DFT (PBE) run on Hf2MoCN2 (space group P3m1) finished: density of electronic states g(E) within roughly 0.2 eV on either side of the Fermi level = 0.333 states/eV per atom
DFT (PBEsol) run on B2 RuAl (space group Pm-3m) finished: formation energy = -0.6 eV atom⁻¹; vs expt.: formation enthalpy = -124.1 kJ/mol (powder, direct synthesis calorimetry)
PET-MAD-S 1.6 (machine-learned potential) run on ordered Ge1.5Si1.5N4 (space group Imm2) finished: formation energy = -0.6 eV atom⁻¹
PET-OMAD-S (machine-learned potential) run on ordered AlP0.5Sb0.5 (space group R3m), biaxially strained by -1.6% in the (11-20) plane finished: lowest zone-centre optic mode frequency (negative when imaginary) = 62.93 cm^-1